DFT results

| Crystal | Space group | System | observed | Functional | Remark | Result |
|---|---|---|---|---|---|---|
| TaS2 | R-3m, #166 | Rh incorporated on the Ta sublattice, substituted fraction x = 1/8 | - | rVV10 | - | unit-cell parameter a 3.409 Å; length of lattice vector c 35.95 Å; average distance from the dopant site to its 6 nearest neighbors 2.455 Å; lattice volume change on a per-atom basis -0.491 % |
| HfMn6Ge6 | P6/mmm | - | - | r²SCAN | - | unit-cell parameter a 5.096 Å; length of lattice vector c 8.130 Å |
| AgCd | Pm-3m | Li substituting for Ag, 25% Li | - | r²SCAN | - | unit-cell parameter a 3.337 Å; average distance from the dopant site to its 8 nearest neighbors 2.890 Å; lattice volume change on a per-atom basis -1.331 % |
| Fe3As | Pm-3n | Pb substituting for As, 1 in 8 | - | PBEsol | - | unit-cell parameter a 4.580 Å; average distance from the dopant site to its 12 nearest neighbors 2.676 Å; lattice volume change on a per-atom basis 2.647 % |
| Ta4CN | C2/m | - | - | r²SCAN | - | unit-cell parameter a 11.16 Å; cell length b 3.099 Å; length of lattice vector c 5.368 Å |
| LaYRu2Si2 | P4mm, #99 | Ti incorporated on the Y sublattice, substituted fraction x = 1/4 | - | PBEsol | - | unit-cell parameter a 4.159 Å; length of lattice vector c 6.787 Å; average distance from the dopant site to its 10 nearest neighbors 2.908 Å; lattice volume change on a per-atom basis -1.195 % |
| AlHfNbO6 | P42nm, #102 | N incorporated on the O sublattice (site 1 of 3), 4.17% N doping | - | HSE06 | - | unit-cell parameter a 4.661 Å; length of lattice vector c 9.135 Å; average distance from the dopant site to its 3 nearest neighbors 2.074 Å; lattice volume change on a per-atom basis 0.426 % |
| Ta2MoVS8 | Pmm2, #25 | Cl incorporated on the S sublattice (next to 2 Ta and 1 V), 6.25% Cl doping | - | r2SCAN+D3(BJ) | - | unit-cell parameter a 3.254 Å; cell length b 12.23 Å; length of lattice vector c 5.647 Å; average distance from the dopant site to its 3 nearest neighbors 2.532 Å; lattice volume change on a per-atom basis 0.137 % |
| V4MoRh5 | P4/mmm, #123 | Nb incorporated on the vanadium sublattice (site 2 of 2), 12.5% Nb doping | - | r²SCAN | - | unit-cell parameter a 2.730 Å; length of lattice vector c 18.57 Å; average distance from the dopant site to its 12 nearest neighbors 2.741 Å; lattice volume change on a per-atom basis 1.641 % |
| Mn5Si3-type Zr5Si3 | P63/mcm, #193 | Cd incorporated on the Zr sublattice (15-fold site), substituted fraction x = 1/20 | - | r²SCAN | - | unit-cell parameter a 7.979 Å; length of lattice vector c 5.602 Å; average distance from the dopant site to its 15 nearest neighbors 3.273 Å; lattice volume change on a per-atom basis -0.006 % |
| ordered ZnS0.1Te0.9 | Cm, #8 | I incorporated on the Te sublattice (site 9 of 9), 5.56% I doping | - | r²SCAN | - | unit-cell parameter a 35.10 Å; cell length b 4.308 Å; length of lattice vector c 7.433 Å; average distance from the dopant site to its 4 nearest neighbors 2.864 Å; lattice volume change on a per-atom basis 1.498 % |
| Cu2In2Sb | C2/m | Ni substituting for Cu, 1 in 12 | - | r²SCAN | - | unit-cell parameter a 9.418 Å; cell length b 3.672 Å; length of lattice vector c 6.307 Å; average distance from the dopant site to its 8 nearest neighbors 2.648 Å; lattice volume change on a per-atom basis -0.760 % |
| TiCr2 | Fd-3m, #227 | Ir incorporated on the Cr sublattice, substituted fraction x = 1/16 | - | r²SCAN | - | unit-cell parameter a 6.835 Å; average distance from the dopant site to its 6 nearest neighbors 2.495 Å; lattice volume change on a per-atom basis 1.164 % |
| La5AgSe8 | I-4, #82 | Sb incorporated on the Se sublattice (site 1 of 2), substituted fraction x = 1/16 | - | r²SCAN | - | unit-cell parameter a 9.060 Å; length of lattice vector c 9.238 Å; average distance from the dopant site to its 9 nearest neighbors 3.321 Å; lattice volume change on a per-atom basis 1.421 % |
| FeAg3F7 | Cmmm, #65 | - | - | r²SCAN | not the ground state | unit-cell parameter a 7.439 Å; cell length b 10.65 Å; length of lattice vector c 3.908 Å |
| Y2IrSi | C2, #5 | - | - | r²SCAN | - | unit-cell parameter a 4.199 Å; cell length b 10.63 Å; length of lattice vector c 3.941 Å |
| Sr3NBi | P63/mmc, #194 | - | - | r²SCAN | - | unit-cell parameter a 7.330 Å; length of lattice vector c 6.375 Å |
| BaVF6 | R-3m, #166 | In incorporated on the vanadium sublattice, 12.5% In doping | - | r²SCAN | - | unit-cell parameter a 7.415 Å; length of lattice vector c 7.198 Å; average distance from the dopant site to its 6 nearest neighbors 2.075 Å; lattice volume change on a per-atom basis 1.635 % |
| ordered Hf0.75Ti0.25C | C2/m, #12 | - | - | r²SCAN | - | unit-cell parameter a 5.603 Å; cell length b 3.235 Å; length of lattice vector c 21.13 Å |
| Fe11Si5 | Pm-3m, #221 | Os incorporated on the Fe sublattice (next to 3 Fe and 5 Si), substituted fraction x = 1/22 | - | r²SCAN | doubtful | unit-cell parameter a 5.624 Å; average distance from the dopant site to its 8 nearest neighbors 2.489 Å; lattice volume change on a per-atom basis 4.862 % |
| Sc4AgZn2In | R-3m, #166 | Sn incorporated on the Zn sublattice, substituted fraction x = 1/8 | - | r²SCAN | - | unit-cell parameter a 4.846 Å; length of lattice vector c 23.78 Å; average distance from the dopant site to its 14 nearest neighbors 3.216 Å; lattice volume change on a per-atom basis 1.216 % |
| InSb | Cmcm, #63 | Mn incorporated on the In sublattice (site 1 of 2), 16.7% Mn doping | - | r²SCAN | - | unit-cell parameter a 5.993 Å; cell length b 6.106 Å; length of lattice vector c 18.26 Å; average distance from the dopant site to its 8 nearest neighbors 3.196 Å; lattice volume change on a per-atom basis -3.088 % |
| Ba2PtSi | Amm2 | Zn substituting for Si, 1 in 8 | - | r²SCAN | - | unit-cell parameter a 4.521 Å; cell length b 5.080 Å; length of lattice vector c 10.97 Å; average distance from the dopant site to its 2 nearest neighbors 2.556 Å; lattice volume change on a per-atom basis 0.378 % |
| Ge5Si4C | Imm2, #44 | - | - | r²SCAN | - | unit-cell parameter a 3.761 Å; cell length b 3.800 Å; length of lattice vector c 26.85 Å |
| NaCuZrTe3 | Pnma, #62 | - | a = 14.34, b = 4.06, c = 10.93 Å (single crystal, 113 K, single-crystal X-ray diffraction, on the paper's own axes) | HSE06 | - | unit-cell parameter a 14.70 Å; cell length b 4.108 Å; length of lattice vector c 11.04 Å; mass density 5.585 g/cm^3; mean NN distance 2.814 Å; minimum atomic pair distance r_min 2.625 Å |
| Mn2PdNi3 | P2/m, #10 | - | - | r²SCAN | - | unit-cell parameter a 3.758 Å; cell length b 3.493 Å; length of lattice vector c 5.977 Å; mass density 8.746 g/cm^3; mean NN distance 2.557 Å; mean Pd–neighbor distance (12 nearest neighbors) 2.601 Å |
| Mn2Fe2Co | I4/mmm | - | - | r²SCAN | - | unit-cell parameter a 2.806 Å; length of lattice vector c 14.35 Å |
| Hf3RhPd2Al3 | P-62m, #189 | - | - | r²SCAN | - | unit-cell parameter a 7.076 Å; length of lattice vector c 3.567 Å; mass density 10.01 g/cm^3; mean NN distance 2.654 Å; minimum atomic pair distance r_min 2.530 Å |
| BeCu2SnS4 | I-42m | - | - | r²SCAN | - | unit-cell parameter a 5.234 Å; length of lattice vector c 10.70 Å |
| rock-salt InP | Fm-3m, #225 | Ag incorporated on the In sublattice, 6.25% Ag doping | - | r²SCAN | - | unit-cell parameter a 5.488 Å; average distance from the dopant site to its 6 nearest neighbors 2.689 Å; lattice volume change on a per-atom basis -0.436 % |
| Mn2PtGe | P4/mmm, #123 | Si incorporated on the Ge sublattice, substituted fraction x = 1/8 | - | r²SCAN | - | unit-cell parameter a 3.918 Å; length of lattice vector c 3.858 Å; average distance from the dopant site to its 12 nearest neighbors 2.725 Å; lattice volume change on a per-atom basis -0.879 % |
| LaGaAl | P63/mmc, #194 | Ge incorporated on the Ga sublattice, substituted fraction x = 1/8 | - | r²SCAN | - | unit-cell parameter a 4.342 Å; length of lattice vector c 9.034 Å; average distance from the dopant site to its 3 nearest neighbors 2.532 Å; lattice volume change on a per-atom basis -0.568 % |